Task: estimate the GGA-PBEsol result for wurtzite AlSb (remark: without LO-TO splitting).
Answer: highest phonon wavenumber at q = 0 (without LO–TO splitting) 321 cm^-1
When AlSb (F-43m) is measured, the highest zone-centre phonon is 319 cm⁻¹ (infrared reststrahlen reflectivity).

Task: estimate the PET-OMAD-S (machine-learned potential) result for Ag2Bi (No. 166) (remark: without LO-TO splitting).
Answer: highest phonon wavenumber at q = 0 (without LO–TO splitting) 153 cm^-1

Q: What does GGA-PBEsol give for zinc-blende AlAs (F-43m) (remark: without LO-TO splitting)?
A: The highest phonon wavenumber at q = 0 (without LO–TO splitting) is 352 cm^-1.
In the lab, it shows a highest zone-centre phonon of 363 cm⁻¹ (zinc blende, Raman).

Q: What does GGA-PBEsol give for a 2D sheet of GaAlO3 (remark: without LO-TO splitting)?
A: The highest phonon wavenumber at q = 0 (without LO–TO splitting) is 795 cm^-1.

Task: estimate the revPBE+D3(BJ) result for α-SnO (remark: without LO-TO splitting).
Answer: highest phonon wavenumber at q = 0 (without LO–TO splitting) 524 cm^-1

Q: What does GGA-PBEsol give for Cs2RbInF6 (No. 225) (remark: without LO-TO splitting)?
A: The highest phonon wavenumber at q = 0 (without LO–TO splitting) is 492 cm^-1.

Task: estimate the Tersoff (force field) result for Ge3Si (R3m) (-2.4% biaxial strain in the (11-20) plane) (remark: without LO-TO splitting).
Answer: highest phonon wavenumber at q = 0 (without LO–TO splitting) 455 cm^-1

Task: estimate the PET-MAD-S 1.6 (machine-learned potential) result for Ga5NP2As2 (No. 160) (remark: without LO-TO splitting).
Answer: highest phonon wavenumber at q = 0 (without LO–TO splitting) 601 cm^-1

Task: estimate the PET-OMat-S (machine-learned potential) result for SnWO5 (No. 31) (remark: doubtful; without LO-TO splitting).
Answer: highest phonon wavenumber at q = 0 (without LO–TO splitting) 932 cm^-1

Task: estimate the PET-OMat-S (machine-learned potential) result for a 2D sheet of GeSSe (+1.5% in-plane biaxial strain) (remark: without LO-TO splitting).
Answer: highest phonon wavenumber at q = 0 (without LO–TO splitting) 345 cm^-1

Task: estimate the r²SCAN result for Hf2ZrTiO8 (No. 21) (under biaxial strain of +1.5% in the (001) plane) (remark: without LO-TO splitting).
Answer: highest phonon wavenumber at q = 0 (without LO–TO splitting) 827 cm^-1

Q: What does MACE-MPA-0 (machine-learned potential) give for PbTi2NbO6 (No. 123) (remark: without LO-TO splitting)?
A: The highest phonon wavenumber at q = 0 (without LO–TO splitting) is 649 cm^-1.

Task: estimate the PET-OMAD-S (machine-learned potential) result for B2 LaMg (Pm-3m) (+1% biaxial strain in the (110) plane, other dimensions held) (remark: without LO-TO splitting).
Answer: highest phonon wavenumber at q = 0 (without LO–TO splitting) 190 cm^-1

Task: estimate the PET-OMat-S (machine-learned potential) result for Hf2N2S (No. 194) (under biaxial strain of -4.5% in the (0001) plane, other dimensions fixed) (remark: without LO-TO splitting).
Answer: highest phonon wavenumber at q = 0 (without LO–TO splitting) 715 cm^-1

Task: estimate the PBE+D3(BJ) result for Bi2Te3 (R-3m) (-1.6% biaxial strain in the (0001) plane) (remark: without LO-TO splitting).
Answer: highest phonon wavenumber at q = 0 (without LO–TO splitting) 144 cm^-1
Experimentally, unstrained Bi2Te3 (tetradymite, R-3m) has a highest zone-centre phonon of 134 cm⁻¹ (Raman spectroscopy).

Task: estimate the PET-OMat-S (machine-learned potential) result for VSnO4 (No. 30) (remark: without LO-TO splitting).
Answer: highest phonon wavenumber at q = 0 (without LO–TO splitting) 713 cm^-1

Task: estimate the MACE-MPA-0 (machine-learned potential) result for Cu2GeO2 (No. 15) (remark: without LO-TO splitting).
Answer: highest phonon wavenumber at q = 0 (without LO–TO splitting) 528 cm^-1

Task: estimate the MACE-MPA-0 (machine-learned potential) result for rutile NiF2 (P42/mnm) (-0.8% biaxial strain in the (001) plane) (remark: without LO-TO splitting).
Answer: highest phonon wavenumber at q = 0 (without LO–TO splitting) 477 cm^-1

Task: estimate the PET-OMat-S (machine-learned potential) result for NiPdSi (F-43m) (remark: without LO-TO splitting).
Answer: highest phonon wavenumber at q = 0 (without LO–TO splitting) 344 cm^-1

Task: estimate the rigid-ion Morse (force field) result for SnGeO4 (No. 65) (+4.5% axial strain along [100] at fixed cross-section) (remark: without LO-TO splitting).
Answer: highest phonon wavenumber at q = 0 (without LO–TO splitting) 867 cm^-1

Task: estimate the PET-OMat-S (machine-learned potential) result for Ti2TaRh6Pt3 (No. 25) (remark: without LO-TO splitting).
Answer: highest phonon wavenumber at q = 0 (without LO–TO splitting) 252 cm^-1

Task: estimate the GGA-PBEsol result for wurtzite CdSe (under biaxial strain of +1.6% in the (11-20) plane, other dimensions fixed) (remark: without LO-TO splitting).
Answer: highest phonon wavenumber at q = 0 (without LO–TO splitting) 174 cm^-1

Task: estimate the r²SCAN result for SnBi (No. 119) (under biaxial strain of +3.6% in the (100) plane, other dimensions fixed) (remark: without LO-TO splitting).
Answer: highest phonon wavenumber at q = 0 (without LO–TO splitting) 70 cm^-1

Q: What does MACE-MPA-0 (machine-learned potential) give for CsLiNb2O6 (No. 123) (remark: without LO-TO splitting)?
A: The highest phonon wavenumber at q = 0 (without LO–TO splitting) is 793 cm^-1.